Simulation summary

trigonal ordered W0.5Mo0.5S1.5Se0.5 (space group P3m1)
functional: MACE-MPA-0+D3(BJ) (machine-learned potential)
volume: 18.5 Å³ per atom

GaLuO3 (space group R3c)
functional: MACE-MPA-0+D3(BJ) (machine-learned potential)
volume: 11.3 Å³ per atom

cubic BP, -1% [111] uniaxial strain
functional: PBEsol
volume: 11.5 Å³ per atom
experiment: unstrained BP (F-43m): volume = 11.77 Å³/atom (diffraction)

trigonal RuNbN2 (space group P3m1), P = 3 GPa
functional: PBE
volume: 12.4 Å³ per atom

α-cristobalite SiO2, P = 4 GPa
functional: non-SCC DFTB (tight binding)
volume: 10.9 Å³ per atom
experiment: SiO2 (P41212) at ambient pressure: volume = 14.35 Å³/atom (diffraction)

fluorite-type CoSi2
functional: PBE
volume: 12.8 Å³ per atom
experiment: volume = 12.87 Å³/atom (diffraction)

tetragonal In6AlP7 (space group I-4m2), +4.5% (001) biaxial strain
functional: LDA
volume: 24.9 Å³ per atom

GaAl (space group R-3m)
functional: PBEsol
remark: doubtful: the k-mesh, or the interpolation on it, may be too coarse
volume: 16.9 Å³ per atom

tetragonal ordered Cd0.5Zn0.5Se (space group P-4m2), +3% (001) biaxial strain
functional: r²SCAN
volume: 26.2 Å³ per atom

LiInO2 (space group P4/nmm), +0.75% biaxial strain in the (001) plane
functional: LDA
volume: 11.3 Å³ per atom

monoclinic ordered Zr0.5Hf0.5O2 (space group P21)
functional: PBE
volume: 11.8 Å³ per atom

theta-Al2O3 (space group C2/m), +1% [010] uniaxial strain
functional: PBE
volume: 9.7 Å³ per atom
experiment: unstrained Al2O3 (C2/m): volume = 9.37 Å³/atom (diffraction)

GeC3Si6 (space group Cm)
functional: PET-OMat-S (machine-learned potential)
volume: 14.4 Å³ per atom

tetragonal MgV4Ge11 (space group P4mm)
functional: PBE
volume: 17.2 Å³ per atom

rhombohedral HgPbO3 (space group R32), +2% (0001) biaxial strain
functional: r²SCAN
volume: 14.9 Å³ per atom

Nb (space group Im-3m)
functional: PBE
volume: 18.1 Å³ per atom
experiment: volume = 17.98 Å³/atom (diffraction)

trigonal Fe2PdCo (space group P3m1)
functional: PBEsol
volume: 12.1 Å³ per atom

Ag2SeP (space group R-3m), at 2.5 GPa
functional: PBE
volume: 18.9 Å³ per atom

tetragonal PrNi2Sb2 (space group I4/mmm)
functional: PBE+U
remark: not the ground state; doubtful: the cell isn't fully relaxed
volume: 20.4 Å³ per atom

thortveitite-type Mg2As2O7 (space group C2/m)
functional: r²SCAN
volume: 11.8 Å³ per atom
experiment: volume = 11.77 Å³/atom (diffraction)

rock-salt KF
functional: SCAN
volume: 18.4 Å³ per atom
experiment: volume = 19.11 Å³/atom (diffraction)

orthorhombic TaMo (space group Cmmm)
functional: SevenNet-l3i5 (machine-learned potential)
volume: 17.0 Å³ per atom

NbP (space group P-6m2), +0.5% biaxial strain in the (0001) plane
functional: SCAN
volume: 16.0 Å³ per atom

orthorhombic WCoSi (space group Pnma)
functional: PBE
volume: 12.6 Å³ per atom

NiAs-type AlAs (space group P63/mmc)
functional: r²SCAN
volume: 18.1 Å³ per atom
experiment: AlAs (F-43m): volume = 22.67 Å³/atom (diffraction)

monoclinic ordered Cd0.75Zn0.25S (space group Pm), +0.5% (001) biaxial strain
functional: PBEsol
volume: 23.4 Å³ per atom

Ta2CrN3 (space group Immm)
functional: PBE
volume: 10.3 Å³ per atom

tetragonal Sr2RuSnO6 (space group I4/m)
functional: SevenNet-0 (machine-learned potential)
volume: 13.3 Å³ per atom

TaReSe4 (space group P-6m2)
functional: PBE+D3(BJ)
volume: 20.3 Å³ per atom

rhombohedral La2Au4AgAl (space group R-3m)
functional: MACE-MPA-0 (machine-learned potential)
volume: 22.9 Å³ per atom

tetragonal ReMoO6 (space group P4/mmm)
functional: PBE
volume: 13.8 Å³ per atom

tetragonal Al3PAs2 (space group I-4m2), +2.25% [100] uniaxial strain
functional: PBEsol
volume: 22.3 Å³ per atom